Simulation summary

1. PdNb2S4Se2 (C2/m), +1% uniaxial strain along [010], other dimensions held: rVV10 wavenumber of the lowest-lying optical phonon at the Brillouin zone centre (negative if imaginary) 72.47 cm^-1
2. Cd3Hg2Se5 (R3m), +0.5% biaxial strain in the (10-10) plane: DFT (PBEsol) wavenumber of the lowest-lying optical phonon at the Brillouin zone centre (negative if imaginary) 18.28 cm^-1
3. MnCo2Ge (Fm-3m), +1.6% uniaxial strain along [111], other dimensions held: PBEsol+DMFT largest lasting magnetic moment of any d shell in the paramagnetic regime 3.434 Bohr magnetons, maximum short-time (τ = 0) d-shell moment 3.609 Bohr magnetons
4. γ-GaSe, +1.6% uniaxial strain along [11-20], other dimensions held: HSE06+D3 calculated direct gap Eg,dir 1.723 eV, strain energy Es 1.674 meV/atom, uniaxial stress (tension positive) 1.610 GPa [measured: unstrained GaSe (R3m): band gap = 2.0 eV]
5. HgSnN2 (I-42d): PBEsol+SOC calculated band gap 0.00 eV
6. Sc4Zn3Si (R-3m): optPBE-vdW atomic volume 18.5 Å^3/atom
7. TiMoNiAu (P4mm): SevenNet-l3i5 (machine-learned potential) (remark: doubtful: the cell is unstable against strain in DFT) bulk modulus K 140 GPa
8. AgAlSiSe4 (I-4): DFT (PBEsol) (remark: doubtful: two programs disagree under PBEsol) birefringence (ne − no) -0.038
9. MgTe (R3m), +1% biaxial strain in the (0001) plane: PBEsol+D3(BJ) atomic volume 32.5 Å^3/atom [measured: unstrained MgTe (P63mc): volume = 32.42 Å³/atom (diffraction)]
10. Sn3Si5 (I-42m): DFT (PBEsol) formation energy per atom 0.12 eV atom⁻¹
11. La2SbTe (R3m): DFT (r2SCAN) room-temperature resistivity 67.9 μΩ cm
12. EuAl2GaSi (I4mm): DFT (r2SCAN) (remark: without LO-TO splitting) ω_max(Γ) 340 cm^-1
13. InGaB2As4 (Amm2): DFT (r2SCAN) wavenumber of the lowest-lying optical phonon at the Brillouin zone centre (negative if imaginary) 53.04 cm^-1
14. Sr2TaO4 (I4/mmm), at 2 GPa: HSE12 atomic volume 14.3 Å^3/atom
15. Cd5Se3Te2 (R3m), -1.5% uniaxial strain along [0001]: DFT (PBEsol) (remark: without LO-TO splitting) ω_max(Γ) 194 cm^-1
16. MgSc2CSn (P4/mmm): optB86b-vdW atomic volume 17.9 Å^3/atom